formula; symmetry; theory; theoretical energy band gap [eV]; observed
GaPO4; I-4; DFT-HSE06; 6.82; GaPO4 (P3121): band gap 7.1 eV
tetragonal lutetium oxide fluoride (LuOF); P4/nmm; DD-r2SCANH with spin-orbit coupling; 7.78; -